- WNbMo2 in P2/m, #10: PBEsol average nearest-neighbor distance at the 8-coordinate W site 2.740 angstrom
- titanium (Ti) in P6/mmm, #191, under biaxial strain of -1.5% in the (0001) plane: MEAM (force field) energy difference ΔE with respect to the unstrained lattice 6.175 meV/atom, mean in-plane stress σ∥ (positive = tensile) -3.797 GPa
- carborundum (SiC) in P3m1, #156, under biaxial strain of -1.5% in the (0001) plane: GFN1-xTB (tight binding) V/N 11.3 Å3/atom; vs lab value: unstrained SiC (24-layer polytype, R3m): volume = 10.37 Å³/atom (diffraction)
- ZrCoAs in F-43m, #216: LDA min. optical phonon freq. at Γ (imag. as negative) 228.9 1/cm
- α-elemental magnesium: LDA near-Fermi-level density of states (DOS, window half-width ≈ 0.2 eV) 0.433 states/eV per atom, intraband plasma frequency ωp (isotropic average) 7.921 eV, intraband plasma frequency ωp (E ∥ ab) 7.759 eV, ħω_p,c 8.235 eV, mean ρ0 × λ over crystal directions 9.160 10⁻¹⁶ Ω m², ρλ perpendicular to the c-axis 9.350 10⁻¹⁶ Ω m²
- BaLi in Pm-3m, #221: r2SCAN electron mean free path at 300 K 4.806 nm
- NiTi2 in P-3m1, #164: PBEsol E_form -0.09 eV/atom; vs lab value: NiTi2 (Fd-3m): formation enthalpy = -20 kcal/mol (298 K)
- strontium monosilicide (SrSi) in Cmcm, #63, using the BaSi cell parameters: optB88-vdW theoretical energy gap 0.00 eV
- NbSiAs in P4/nmm, #129, +2% biaxial strain parallel to (001), zero out-of-plane strain: PBEsol (remark: doubtful) phonon-induced electrical resistivity parallel to the basal plane at 300 K 46.51 micro-ohm cm, phonon-limited resistivity along the c axis at 300 K 53.97 micro-ohm cm, electron-phonon coupling constant λ 0.178, electron mean free path at 300 K 10.68 nm; vs lab value: unstrained NbSiAs (P4/nmm): resistivity = 410 μΩ cm (300 K)
- KTlO2 in R-3m, #166: PBEsol (remark: without LO-TO splitting) highest optical phonon frequency at Γ 415 1/cm
- zinc-blende boron monoarsenide, uniaxially strained by +2.4% along [001], zero transverse strain: r2SCAN theoretical direct band gap 3.290 eV; vs lab value: unstrained BAs (zinc blende, F-43m): smallest direct gap = 4.12 eV (300 K, spectroscopic ellipsometry)
- rorisite (CaFCl) in P4/nmm, #129, under biaxial strain of -3% in the (001) plane: optB88-vdW average electron effective mass 0.79 m_0
- columbium (Nb): RPBE near-Fermi-level density of states (DOS, window half-width ≈ 0.4 eV) 1.339 states/eV per atom
- tetragonal perovskite lead(II) titanate, under biaxial strain of -1.6% in the (001) plane: LDA energy difference ΔE with respect to the unstrained lattice 3.485 meV/atom, mean in-plane stress σ∥ (positive = tensile) -2.634 GPa
- wurtzite GaN in P63mc: PBEsol on HSE06 bands + spin-orbit coupling isotropic average of the electron mobility at T = 300 K 1589 cm2/V·s, electron mobility in the ab plane at 300 K 1645 cm2/V·s, c-axis electron mobility at 300 K 1476 cm2/V·s, Tr(μh)/3 at T = 300 K 59.60 cm2/V·s, hole drift mobility μp (⊥ c, T = 300 K) 64.73 cm2/V·s, mobility of holes in the c direction at 300 K 49.34 cm2/V·s; vs lab value: electron mobility = 1000 cm²/(V s) (bulk), electron mobility = 0.12 m²/(V s) (hexagonal, 300 K), electron mobility = 0.1 m²/(V s) (wurtzite, 300 K), hole mobility = 30 cm²/(V s) (wurtzite), hole mobility = 10 cm²/(V s) (hexagonal, 300 K)
- hexagonal cadmium(II) telluride, under an applied pressure of 1.5 GPa: r2SCAN (V − V0)/V0 -3.346 %
- hieratite (KSF), under an applied pressure of 9 GPa: PBEsol theoretical energy gap 8.60 eV; vs lab value: K2SiF6 (Fm-3m) at ambient pressure: optical gap = 9.6 eV (powder, 7.3 K, exciton peak in synchrotron VUV luminescence excitation spectrum)
- CsCl-type TiRu, under an applied pressure of 3 GPa: r2SCAN V/N 14.3 Å3/atom; vs lab value: TiRu (Pm-3m) at ambient pressure: volume = 14.42 Å³/atom (diffraction)
- Rh3Pt in Pm-3m, #221: PET-OMAD-S (machine-learned potential) V/N 13.8 Å3/atom
- AlB2-type NbB2 in P6/mmm: PBE near-Fermi-level density of states (DOS, window half-width ≈ 0.2 eV) 0.358 states/eV per atom, average Fermi velocity 7.871 10⁵ m/s, intraband plasma frequency ωp (isotropic average) 8.264 eV, intraband plasma frequency ωp (E ∥ ab) 8.173 eV, ħω_p,c 8.444 eV, mean ρ0 × λ over crystal directions 6.142 10⁻¹⁶ Ω m²
- zinc monoxide (ZnO), under biaxial strain of -0.5% in the (0001) plane: HSE06@PBE theoretical energy gap 2.58 eV; vs lab value: unstrained ZnO (P63mc): band gap = 3.44 eV
- cubic barium difluoride: PET-OMAD-S (machine-learned potential) V/N 19.4 Å3/atom; vs lab value: volume = 19.86 Å³/atom (diffraction)
- sodium zinc antimonide (NaZnSb) in P4/nmm, #129: PBEsol (ρλ)_c 376.1 10⁻¹⁶ Ω m²
- fluorite-type AuGa2, under biaxial strain of +1.5% in the (001) plane: PBEsol room-temperature resistivity 9.8 micro-ohm cm; vs lab value: unstrained AuGa2 (Fm-3m): resistivity = 12.9 μΩ cm (293 K, quoted from Jan and Pearson)